* AlCu in Cmme: PET-OMAD-S (machine-learned potential) volume per atom 13.2 A^3/atom; vs lab value: AlCu (C2/m): volume 14.03 Å³/atom (diffraction)
* Ag₂Sc₂Sr₃O₅Se₂ in I4/mmm: SevenNet-l3i5 (machine-learned potential) formation energy from the elements -2.38 eV per atom
* VTiC₂ in P4/mmm: r2SCAN meta-GGA density of states within about 0.4 eV of the Fermi energy 0.409 states/eV per atom, modulus of rigidity (Hill average) 212.9 GPa, polycrystalline Young's modulus (Hill) 512.5 GPa, highest Γ-point phonon frequency of the simulation cell 688.8 1/cm, mixing enthalpy with respect to Fm3̄m TiC and Fm3̄m VC 17.11 meV atom⁻¹, Poisson's ratio (Voigt–Reuss–Hill average) 0.204
* Zr₃HfO in Pm3̄m: TM volume per atom 18.5 A^3/atom
* TaNbV2O10 in Amm2: DFT (PBEsol) formation energy from the elements -2.51 eV per atom
* V2SSeTe2 in R3m: r²SCAN+rVV10 (remark: doubtful: it includes the strain energy of another functional's geometry) formation energy from the elements -0.68 eV per atom
* NaK₂OBr in P4/mmm: MACE-MPA-0 (machine-learned potential) volume per atom 26.3 A^3/atom
* Pd₃Rh₂ in I4/mmm: r²SCAN+rVV10 (remark: doubtful: it includes the strain energy of another functional's geometry) formation energy from the elements 0.10 eV per atom
* AlAgSSe in I2₁2₁2₁: DFT (PBEsol) (remark: without LO-TO splitting) highest phonon wavenumber at q = 0 (without LO–TO splitting) 420 1/cm
* Mg4SSe2Te in P-4m2: r2SCAN meta-GGA (remark: without LO-TO splitting) highest phonon wavenumber at q = 0 (without LO–TO splitting) 343 1/cm
* Co2P2O7 in C2/m: DFT (PBEsol) formation energy from the elements -1.66 eV per atom
* BiYK₂S₄ in P2/m, [100] axis strained uniaxially by +0.75%: r2SCAN meta-GGA softest optical mode frequency at q = 0 (negative if unstable) 53.96 1/cm
* HgSe in Pnma: r²SCAN+D3(BJ) lattice constant a 8.407 Å, cell length b 4.162 Å, unit cell dimension c 6.321 Å, ρ 8.395 g/cc, mean nearest-neighbor separation 2.567 Å, average nearest-neighbor distance around Se (CN = 3) 2.610 Å; vs lab value: HgSe (F-43m): density 8.25 g/cm³ (300 K)
* VNb₃Ta₂C₆ in P3m1: r2SCAN meta-GGA lattice constant a 3.136 Å, unit cell dimension c 15.27 Å, ρ 9.750 g/cc, mean nearest-neighbor separation 2.201 Å
* beta1-AlCu₃, [001] axis strained uniaxially by +2%: DFT (PBEsol) volume per atom 12.0 A^3/atom
* ordered In₀.₂₅Ga₀.₇₅P₀.₅Sb₀.₅ in R3m: r2SCAN meta-GGA (remark: without LO-TO splitting) highest phonon wavenumber at q = 0 (without LO–TO splitting) 356 1/cm
* Sr₂BaSiO₅ in Fmmm: SevenNet-0+D3(BJ) (machine-learned potential) volume per atom 15.3 A^3/atom
* W₂Ca₃N₆ in I4/mmm, -3.6% (001) biaxial strain, out-of-plane dimension fixed: DFT (PBEsol) density of states within about 0.4 eV of the Fermi energy 0.096 states/eV per atom, ΔE vs. the undeformed cell 48.80 meV atom⁻¹, average in-plane stress (tensile positive) -17.55 GPa
* Sr₄Sb₂O in I4mm, (001) in-plane biaxial strain of +1.2%: TM volume per atom 30.8 A^3/atom
* LaH₂I in R3̄m: HISS theoretical band gap 3.44 eV
* ordered Ti₂CS₀.₅Se₀.₅ in P6̄m2: MACE-MPA-0 (machine-learned potential) elastic constant C44 124.2 GPa, Poisson's ratio (Voigt–Reuss–Hill average) 0.205, isotropic aggregate VP 8.011 km/s, transverse wave speed cT in a polycrystalline solid 4.878 km/s, elastic Debye temperature θD 681.7 K
* NbTiC₂ in R3m: PET-OMat-S (machine-learned potential) formation energy from the elements -0.53 eV per atom
* BaZn2GeSi in I4mm: HSE06 hybrid DFT density of states within about 0.2 eV of the Fermi energy 0.141 states/eV per atom, modulus of rigidity (Hill average) 34.03 GPa, polycrystalline Young's modulus (Hill) 85.93 GPa, elastic constant C11 116.4 GPa, elastic constant C12 31.26 GPa, elastic constant C13 37.88 GPa
* RhYTe in F4̄3m: PET-OMAD-S (machine-learned potential) softest optical mode frequency at q = 0 (negative if unstable) 136.0 1/cm, direction-averaged lattice contribution to the thermal conductivity at 300 K 6.449 W/(m K), Tr(κL)/3 at 300 K with zero isotopic mass variance 6.536 W/(m K)